Simulation summary

La$_{2}$MgO$_{4}$ [I4/mmm]; r2SCAN shifted to the HSE06 gap; onset of direct absorption at 1 per μm: 5.53 eV; calculated onset above band gap: 1.71 eV; onset of direct absorption at 10 per μm: 5.98 eV; direct absorption at 589 nm: 0.00 per μm; efficiency of an ideal solar cell 0.5 μm thick by direct absorption: 0.0 %
LiGdOSe [P4/nmm]; DFT-r2SCAN; magnetic moment: 0.00 μB/atom
Sr$_{6}$As$_{2}$PS [P2$_{1}$/c]; r2SCAN+rVV10; nearest neighbours (Sr–P): 2.93 Å; nearest neighbours (Sr–S): 2.94 Å; nearest neighbours (Sr–As): 3.15 Å
Zr3PtAl3 [Cmcm]; DFT-r2SCAN; nearest neighbours (Pt–Al): 2.45 Å; nearest neighbours (Al–Al): 2.55 Å; nearest neighbours (Zr–Al): 2.85 Å
RbCdTiCl$_{6}$ [Cc]; r2SCAN+U+rVV10; mean spins with what they induce (Ti): 1 μB
Na2PuO2Cl4 [C2/m]; r2SCAN shifted to the HSE06 gap; refractive index at long wavelengths: 1.75; electronic permittivity: 3.07; refractive index at 589 nm: 1.80; birefringence at long wavelengths: 0.068; birefringence at 589 nm: 0.057; Abbe number: 16
CaNiGeN [P4/nmm]; DFT-r2SCAN; field gradient Vzz (Ca): 2.21 ×10²¹ V/m²; field gradient's asymmetry (Ca): 0.00; quadrupole coupling size (Ca): 2.18 MHz; highest NQR line (Ca): 0.468 MHz; field gradient Vzz (Ni): 0.21 ×10²¹ V/m²; field gradient's asymmetry (Ni): 0.00
Ba$_{8}$PN$_{3}$Br$_{4}$ [R$\bar{3}$m]; r2SCAN+rVV10 shifted to the HSE06 gap; refractive index at long wavelengths: 2.23; electronic permittivity: 4.99; refractive index at 589 nm: 2.47; birefringence at long wavelengths: 0.025; birefringence at 589 nm: 0.057; onset of direct absorption at 1 per μm: 2.13 eV
Ca$_{6}$Mg$_{5}$Al$_{2}$Si$_{11}$O$_{36}$ [P1]; DFT-r2SCAN; energy above hull: 5 meV/atom; cohesive energy: 6.24 eV/atom; density: 3.30 g/cm³
Zn$_{2}$Fe$_{7}$O$_{12}$ [I4$_{1}$/amd]; r2SCAN+U; electron density of states mass: 1.1 m_e; effective density of conduction states at 300 K: 2.8e+19 per cm³; distance to the next conduction band of its spin: 0.02 eV; distance to the conduction bottom of the other spin: 1.93 eV; hole mass: 6.0 m_e; hole density of states mass: 3.8 m_e
Cu2SnSiAs4 [I-4]; DFT-r2SCAN; electrons per atom (filled shells, Cu 3d): 9.7; band centre from the Fermi level (filled shells, Cu 3d): -2.98 eV; electrons per atom (filled shells, Sn 5s): 1.4; band centre from the Fermi level (filled shells, Sn 5s): -7.70 eV; electrons per atom (filled shells, Sn 5p): 2.2; electrons per atom (filled shells, Si 3p): 2.5
wolframite-type manganese tungstate; r2SCAN+U (remark: One compound that might be among its lowest competing phases, W25O73 (from the Materials Project, space group P2/c, with 196 atoms in its primitive cell), went uncalculated, so the energy above the hull may be too low); energy above hull: 0.0 meV/atom
KPrS$_{2}$ [R$\bar{3}$m]; r2SCAN+rVV10 shifted to the HSE06 gap; refractive index at long wavelengths: 2.17; electronic permittivity: 4.70; refractive index at 589 nm: 2.28; birefringence at long wavelengths: 0.118; birefringence at 589 nm: 0.148; Abbe number: 14
Zr5O2N5 [C2/m]; DFT-r2SCAN; resistivity times mean free path along worst axis: 165 ×10⁻¹⁶ Ω m²
CaCu2Zn4 [I4/mmm]; DFT-r2SCAN; reflectance (450 nm): 53 %; reflectance (550 nm): 52 %; reflectance (633 nm): 53 %; reflectance (650 nm): 57 %
ZrIn [I4$_{1}$/amd]; DFT-r2SCAN; reflectance (450 nm): 49 %; reflectance (550 nm): 48 %; reflectance (633 nm): 53 %; reflectance (650 nm): 53 %
MgZn$_{7}$O$_{8}$ [Cm]; DFT-r2SCAN; electron effective mass: 0.24 m_e
Ca$_{3}$Pt$_{2}$Ge$_{3}$ [Cmcm]; DFT-r2SCAN; formation energy: -0.92 eV/atom
C$_{28}$H$_{34}$N$_{4}$O$_{4}$ [P$\bar{1}$]; r2SCAN+rVV10; electron density of states mass: 16 m_e; effective density of conduction states at 300 K: 1.6e+21 per cm³; distance to the next conduction band: 0.69 eV; hole mass: 6.6 m_e; hole density of states mass: 7.9 m_e; effective density of valence states at 300 K: 5.6e+20 per cm³
SrAl$_{2}$O$_{4}$ [P6$_{1}$22]; DFT-r2SCAN; bulk modulus: 96 GPa
Ca$_{2}$BeGe$_{2}$O$_{7}$ [P$\bar{4}$2$_{1}$m]; DFT-r2SCAN; mean Bader charge (Ca): 1.64 e; mean Bader charge (Be): 1.76 e; mean Bader charge (Ge): 2.41 e; mean Bader charge (O): -1.41 e
MgCo$_{4}$P$_{2}$ [P4$_{2}$/mnm]; DFT-r2SCAN; permittivity at 633 nm (ε1): -5.9; permittivity at 633 nm (ε2): 22
YThPd$_{6}$ [P4/mmm]; DFT-r2SCAN; field gradient Vzz (Y): -0.32 ×10²¹ V/m²; field gradient's asymmetry (Y): 0.00
filled skutterudite LaFe$_{4}$P$_{12}$; DFT-r2SCAN; mean Bader charge (La): 1.62 e; mean Bader charge (Fe): 0.29 e; mean Bader charge (P): -0.23 e
Ca2ZnSn [Fm-3m]; DFT-r2SCAN; formation energy: -0.55 eV/atom
orthorhombic EuF$_{3}$; DFT-r2SCAN; elastic constant (C11): 204 GPa; elastic constant (C12): 90.3 GPa; elastic constant (C13): 106 GPa; elastic constant (C22): 233 GPa; elastic constant (C23): 62.8 GPa; elastic constant (C33): 157 GPa
KBi$_{3}$O$_{4}$I$_{2}$ [Amm2]; DFT-r2SCAN; electrons per atom (filled shells, K 3p): 6.0; band centre from the valence band top (filled shells, K 3p): -12.02 eV; electrons per atom (filled shells, Bi 6s): 1.7; band centre from the valence band top (filled shells, Bi 6s): -8.82 eV; electrons per atom (filled shells, Bi 6p): 1.5; band centre from the valence band top (filled shells, Bi 6p): -3.54 eV
Sr3MgIn3 [C2/m]; DFT-r2SCAN; resistivity times mean free path along worst axis: 46.6 ×10⁻¹⁶ Ω m²
K$_{3}$Gd(C$_{2}$O$_{4}$)$_{3}$·3H$_{2}$O [P$\bar{1}$]; r2SCAN+rVV10 shifted to the HSE06 gap; onset of direct absorption at 1 per μm: 5.22 eV; calculated onset above band gap: 0.32 eV; onset of direct absorption at 10 per μm: 6.33 eV; direct absorption at 589 nm: 0.00 per μm; efficiency of an ideal solar cell 0.5 μm thick by direct absorption: 0.0 %
V$_{4}$Ir$_{2}$CN [P$\bar{3}$m1]; DFT-r2SCAN; volume: 11.3 Å³/atom
NiH3IO6·6H2O [Pc]; r2SCAN+rVV10; volume: 7.8 Å³/atom
Sr$_{4}$Hf$_{3}$ZrO$_{12}$ [P$\bar{1}$]; DFT-r2SCAN; bulk modulus: 165 GPa